Computed values

Compound  Space group  Case  Theory  Calculated minimum direct band gap [eV]  experiment
ZnTe (zinc telluride)  -  -  HSE06  1.993  band gap 2.39 eV (2 K)
ScGe2SbTe5  P3m1  +1.2% biaxial strain in the (0001) plane  GW (G₀W₀@PBE)  0.576  -